Calculated properties

Task: estimate the anisotropic Eliashberg theory in r²SCAN result for LuW2C3 [P63/mmc].
Answer: Tc within anisotropic Migdal-Eliashberg theory at the r2SCAN level 6.5 K

Q: What does anisotropic Eliashberg theory in r²SCAN give for TiNb4MoSn2 [P-4m2, No. 115]?
A: The Tc within anisotropic Migdal-Eliashberg theory at the r2SCAN level is 24.2 K.

Task: estimate the anisotropic Eliashberg theory in r²SCAN result for ScMoC2 [P63/mmc, No. 194].
Answer: Tc within anisotropic Migdal-Eliashberg theory at the r2SCAN level 48.9 K

Q: What does anisotropic Eliashberg theory in r²SCAN give for TiNb2C3 [I4/mmm, No. 139]?
A: The Tc within anisotropic Migdal-Eliashberg theory at the r2SCAN level is 8.5 K.

Task: estimate the anisotropic Eliashberg theory in r²SCAN result for TiAlB4 [P6/mmm, No. 191].
Answer: Tc within anisotropic Migdal-Eliashberg theory at the r2SCAN level 0.8 K

Task: estimate the anisotropic Eliashberg theory in r²SCAN result for Mg2HfB6 [P6/mmm, No. 191].
Answer: Tc within anisotropic Migdal-Eliashberg theory at the r2SCAN level 41.9 K

Q: What does anisotropic Eliashberg theory in r²SCAN give for NiBe3Al2 [P63/mmc, No. 194]?
A: The Tc within anisotropic Migdal-Eliashberg theory at the r2SCAN level is 0.0 K.

Q: What does anisotropic Eliashberg theory in r²SCAN give for ScW2C3 [P63/mcm, No. 193]?
A: The Tc within anisotropic Migdal-Eliashberg theory at the r2SCAN level is 0.0 K.

Q: What does anisotropic Eliashberg theory in r²SCAN give for Sc3SeS2 [Fddd]?
A: The Tc within anisotropic Migdal-Eliashberg theory at the r2SCAN level is 3.6 K.

Q: What does anisotropic Eliashberg theory in r²SCAN give for Li6RhH8 [Fm-3m]?
A: The Tc within anisotropic Migdal-Eliashberg theory at the r2SCAN level is 0.0 K.

Task: estimate the anisotropic Eliashberg theory in r²SCAN result for AgIn6Se7 [R-3, No. 148].
Answer: Tc within anisotropic Migdal-Eliashberg theory at the r2SCAN level 4.2 K

Task: estimate the anisotropic Eliashberg theory in r²SCAN result for SrAlSn [P63mc, No. 186].
Answer: Tc within anisotropic Migdal-Eliashberg theory at the r2SCAN level 2.8 K

Q: What does anisotropic Eliashberg theory in r²SCAN give for MgMo2N3 [P63/mmc, No. 194]?
A: The Tc within anisotropic Migdal-Eliashberg theory at the r2SCAN level is 0.6 K.

Task: estimate the anisotropic Eliashberg theory in r²SCAN result for Nb6IrAl [Pm-3].
Answer: Tc within anisotropic Migdal-Eliashberg theory at the r2SCAN level 4.3 K

Q: What does anisotropic Eliashberg theory in r²SCAN give for ScTc2 [Fd-3m]?
A: The Tc within anisotropic Migdal-Eliashberg theory at the r2SCAN level is 14.0 K.
As measured, ScTc2 (P63/mmc) has a superconducting temperature of 10.9 K.

Task: estimate the anisotropic Eliashberg theory in r²SCAN result for Mo2TcGe [P42/mmc, No. 131].
Answer: Tc within anisotropic Migdal-Eliashberg theory at the r2SCAN level 3.6 K